First-principles data

formula & symmetry & system & method & remark & result & expt. \\
\hline
ordered AlSe0.75S0.25 & P3m1 & - & PBE+D3(BJ) & - & mass density 3.291 g/cc; mean distance to the closest neighbouring atom 2.417 Å; a-axis lattice constant 3.684 Å; c 16.18 Å; mean distance between the aluminum site and the 4 closest atoms 2.454 Å & - \\
In3Ga2AlN6 & Cm & pressure: 12 GPa & HSE06@PBE & - & computed bandgap energy 1.89 eV & - \\
Li4Cu2GeSb & P-4m2 & +2.4% (100) biaxial strain & DFT (PBE) & - & near-Fermi-level density of states (DOS, window half-width ≈ 0.2 eV) 0.214 states/eV per atom; E(ε) − E(0) 6.410 meV atom⁻¹; average of the two in-plane principal stresses (tension taken as positive) 2.884 GPa & - \\
Li2S & Fm-3m & on the lattice of Li2Se & GW (G0W0 from PBE) & - & computed smallest direct gap 5.226 eV & - \\
CsMgBi & P4/nmm & - & revTPSS & - & hole effective mass m_h* harmonically averaged over directions 0.405 mₑ & - \\
In3Ga3WO12 & R3 & -1% (0001) biaxial strain & DFT (PBE) & - & ε_⊥ (normal to the (0001) plane) 0.982 % & - \\
WSSe & Pm & -1.2% (001) biaxial strain & HSE06@PBE & - & computed smallest direct gap 1.580 eV & WSSe (alloy, P63/mmc): optical gap = 1.77 eV (1 layer, micro-photoluminescence peak) \\
ordered W0.5Mo0.5Se0.25Te1.75 & Pm & +2% (001) biaxial strain & DFT-LDA & - & near-Fermi-level density of states (DOS, window half-width ≈ 0.4 eV) 0.358 states/eV per atom & - \\
Pb2SeTe & P3m1 & - & RPBE & - & volume 43.3 Å^3/atom & - \\
LiFeZr2F11 & C2/m & - & r2SCAN meta-GGA & - & maximum spin magnetic moment on a single atom 3.720 Bohr magnetons & - \\
PbSnSe2 & R-3m & - & DFT (PBE) & - & mass density 6.979 g/cc; mean distance to the closest neighbouring atom 3.049 Å; a-axis lattice constant 4.333 Å; c 21.25 Å; mean distance between the selenium site and the 6 closest atoms 3.065 Å & - \\
ordered InP0.75As0.25 & Cm & - & SevenNet-0 (machine-learned potential) & - & volume 27.0 Å^3/atom & - \\
Mn2NiSSe2 & P3m1 & - & DFT (PBEsol) & - & ΔE_f -0.31 eV atom⁻¹ & - \\
CuInS2 & Pmn21 & - & PET-MAD-S 1.6 (machine-learned potential) & - & bulk elastic modulus 64 GPa & CuInS2 (chalcopyrite, I-42d): bulk modulus = 71.1 GPa \\
CoAuRuAl & Pmmm & at 9 GPa & DFT (PBEsol) & - & volume 13.0 Å^3/atom & - \\
NbTaP2 & P-6m2 & - & DFT (PBE) & - & Fermi-surface average of v_F 3.698 10⁵ m/s & - \\
GeSi5N8 & Pm & -3.6% biaxial strain in the (100) plane & DFT (PBEsol) & - & a-axis lattice constant 7.768 Å; b-axis length 2.833 Å; c 7.424 Å; mass density 3.750 g/cc; mean distance to the closest neighbouring atom 1.716 Å; shortest center-to-vertex distance in the Ge coordination polyhedron 1.766 Å & - \\
MgZnO2 & Cmmm & +0.8% biaxial strain in the (001) plane & rigid-ion Morse (force field) & - & frequency of the lowest Γ-point optical mode (negative values denote imaginary frequencies) 64.19 1/cm & - \\
wurtzite AlP & - & - & revPBE+D3(BJ) & - & total (electronic + ionic) dielectric constant 10.1 & AlP (zincblende, F-43m): static permittivity = 9.8 \\
In3SbP2 & Cc & - & DFT (PBE) & - & mass density 4.966 g/cc; mean distance to the closest neighbouring atom 2.625 Å; a-axis lattice constant 7.560 Å; b-axis length 13.12 Å; c 7.541 Å; β (conventional cell) 109.2 degrees & - \\
CaNbAsO6 & P312 & - & MACE-MPA-0 (machine-learned potential) & - & bulk elastic modulus 103 GPa & - \\
ordered Mg0.25Cd0.25Zn0.5S & P3m1 & +2% (0001) biaxial strain & r2SCAN meta-GGA & - & E(ε) − E(0) 6.282 meV atom⁻¹; average of the two in-plane principal stresses (tension taken as positive) 2.258 GPa & - \\
CsSnClI2 & Pmmm & - & DFT (PBEsol) & - & ΔE_f -1.22 eV atom⁻¹ & - \\
ordered NbAs0.5P0.5 & Imm2 & - & revTPSS & - & computed bandgap energy 0.00 eV & - \\
rutile TiO2 & P42/mnm & +2.4% biaxial (100) strain at constant perpendicular cell length & DFT (PBEsol) & - & mean distance to the closest neighbouring atom 1.973 Å; shortest center-to-vertex distance in the O coordination polyhedron 1.973 Å; maximum first-shell bond length around oxygen 2.014 Å & - \\
YSc2InN4 & I4/mmm & -2.4% uniaxial strain parallel to [110] & r2SCAN meta-GGA & - & CBM effective mass 0.35 mₑ & - \\
PdNiGeSi & Pm & - & DFT (PBE) & - & shortest center-to-vertex distance in the Ge coordination polyhedron 2.430 Å; maximum first-shell bond length around germanium 2.833 Å & - \\
La2LuTaO7 & Cmmm & - & r2SCAN meta-GGA & doubtful & hole effective mass m_h* harmonically averaged over directions 1.509 mₑ & - \\
PtPdSi2 & P21/m & -0.5% uniaxial strain along [100] & DFT (PBE) & - & near-Fermi-level density of states (DOS, window half-width ≈ 0.2 eV) 0.234 states/eV per atom & - \\
CdCoC2S6 & R-3 & - & DFT (PBE) & - & ΔE_f 0.08 eV atom⁻¹ & - \\
TiVW2N2 & C2 & - & MS2 & - & computed bandgap energy 0.00 eV & - \\
AlB2N3 & P-3m1 & - & r2SCAN+D4 & doubtful: the gap is so narrow that the bands may be crossed or inverted & computed bandgap energy 0.10 eV & - \\